Calculations on AlCs2H6Na (Fm-3m) with PBEsol yield a computed E_g^dir of 2.617 eV. Calculations on S2Y3 (R-3m) with r2SCAN yield a near-Fermi-level density of states (DOS, window half-width ≈ 0.2 eV) of 0.854 states/eV per atom. Calculations on Mg2O4Si (Cmc21) (at a pressure of 10 GPa) with PBEsol yield a minimum optical phonon frequency ω_min at the Γ point (imaginary modes negative) of 106.9 cm-1, a mean clamped-ion dielectric constant of 3.276 and an orientationally averaged refractive index in the long-wavelength limit of 1.810. Measurements on Mg2O4Si (olivine) at ambient pressure find a refractive index of 1.651 (at 589 nm, mean index). Calculations on MoNbTaW (I4/mmm) with r2SCAN+SOC yield a near-Fermi-level density of states (DOS, window half-width ≈ 0.2 eV) of 0.641 states/eV per atom. With rMS-RPBEl, we obtain for MgNiPtZn (F-43m) (remark: doubtful: the cells may be in different spin or electronic states, so their differences needn't come from the stated change) a near-Fermi-level density of states (DOS, window half-width ≈ 0.2 eV) of 0.480 states/eV per atom and an average Fermi velocity of 5.236 10⁵ m/s. Calculations on Au3Te4V (P-43m) with PBEsol+DMFT yield a computed bandgap of 0.30 eV. With BLYP, we obtain for BeCdO2 (Pmn21) a computed bandgap of 1.14 eV. With LDA, we obtain for Cu3S4V (P-43m) a cell volume per atom of 16.8 A^3/atom. In the lab, it shows a volume of 19.59 Å³/atom (diffraction). With MACE-MPA-0 (machine-learned potential), we obtain for CoCrNi2 (P4/mmm) an elastic stiffness c44 of 165.7 GPa, a Hill-averaged Poisson ratio of 0.244, an aggregate compressional wave velocity V_P of 6.764 km s⁻¹, a polycrystalline transverse sound velocity of 3.938 km s⁻¹ and a θ_D from the mean sound velocity of 581.3 K. With PBEsol, we obtain for BaZrO3 (I4/mcm) (+1.5% biaxial strain in the (001) plane) a computed bandgap of 3.10 eV. Measurements on unstrained BaZrO3 (cubic perovskite, Pm-3m) find a band gap of 4.8 eV (powder, UV-visible spectroscopy). With PBEsol, we obtain for Al2Ga2N3P (P3m1) a minimum optical phonon frequency ω_min at the Γ point (imaginary modes negative) of 88.55 cm-1. With PET-MAD-S 1.6+D3(BJ) (machine-learned potential), we obtain for CaCd2MgSe4 (P2/m) an isotropic shear modulus μ (Hill approximation) of 33.59 GPa, an isotropic Young's modulus in the Voigt–Reuss–Hill (VRH) scheme of 86.01 GPa, a Hill-averaged Poisson ratio of 0.280, an aggregate compressional wave velocity V_P of 4.458 km s⁻¹, a polycrystalline transverse sound velocity of 2.463 km s⁻¹ and a θ_D from the mean sound velocity of 288.6 K. With PBEsol, we obtain for Si2Ge3C (Imm2) (+1% biaxial strain in the (001) plane) a minimum optical phonon frequency ω_min at the Γ point (imaginary modes negative) of 91.37 cm-1. With LDA, we obtain for FHLa2SSe (P3m1) (superlattice period 1 + 1) a mean clamped-ion dielectric constant of 6.986, an orientationally averaged refractive index in the long-wavelength limit of 2.643 and an optical birefringence (extraordinary minus ordinary) of -0.003. Calculations on 4H-CSi (P63mc) ([11-20] axis strained uniaxially by +1.6%) with PBEsol on HSE06 bands+SOC yield an electron mobility averaged over all directions at 300 K of 1068 cm2/V·s, a μ_n (∥ stress, 300 K) of 2020 cm2/V·s, a mean electron mobility transverse to the applied stress at 300 K of 591.3 cm2/V·s, a p-type carrier mobility at 300 K (orientational average) of 272.3 cm2/V·s, a hole mobility parallel to the applied stress at 300 K of 147.8 cm2/V·s and a μ_p (⊥ stress, avg., 300 K) of 334.6 cm2/V·s. As measured, CSi (4H, P63mc) has an electron mobility of 1000 cm²/(V s) (298 K, undoped). As measured, unstrained CSi (4-layer polytype, P63mc) has a hole mobility of 120 cm²/(V s) (300 K, handbook's upper value for pure samples). With PET-OMat-S (machine-learned potential), we obtain for AlGa2NP2 (Imm2) an incompressibility of 97 GPa. Calculations on Bi3Ga2In (I-4m2) (fixed InGa2Sb3 cell) with SG4 yield a near-Fermi-level density of states (DOS, window half-width ≈ 0.2 eV) of 0.083 states/eV per atom. With PBEsol, we obtain for CdK2Te4Th (P2/m) an incompressibility of 27 GPa. Calculations on CuW4 (I4/mmm) with MACE-MPA-0 (machine-learned potential) yield an isotropic shear modulus μ (Hill approximation) of 89.20 GPa, an isotropic Young's modulus in the Voigt–Reuss–Hill (VRH) scheme of 240.6 GPa, an elastic stiffness c11 of 362.4 GPa, an elastic stiffness c12 of 224.6 GPa, an elastic stiffness c13 of 205.6 GPa and an elastic stiffness c33 of 391.5 GPa. Calculations on AlO4Ru (P21/c) with r2SCAN (remark: doubtful; without LO-TO splitting) yield a top zone-centre optical mode of 795 cm-1. Calculations on Mg2Se4Sn (I-42m) (fixed Mg2GeSe4 cell) with MS-PBEl yield a computed bandgap of 2.19 eV. Calculations on Ge5Si2Sn (Cmm2) ((001)-plane biaxial strain: +1.5%) with r2SCAN (remark: without LO-TO splitting) yield a top zone-centre optical mode of 378 cm-1. Calculations on Hf2PtTi3 (R-3m) with HSE06 yield a near-Fermi-level density of states (DOS, window half-width ≈ 0.2 eV) of 0.896 states/eV per atom, an isotropic shear modulus μ (Hill approximation) of 67.85 GPa, an isotropic Young's modulus in the Voigt–Reuss–Hill (VRH) scheme of 176.1 GPa, an elastic stiffness c11 of 217.1 GPa, an elastic stiffness c12 of 89.16 GPa and an elastic stiffness c13 of 114.6 GPa. With HSE06, we obtain for LaYSeP (R3m) a ΔH_f of -2.05 eV per atom.